Co2Ta9S6 (P-62m): theory against experiment

### Volume
| source | value | notes |
|---|---|---|
| experiment | 17.57 Å³/atom | diffraction |
| DFT (r2SCAN) | 17.82 Å³/atom | calculated |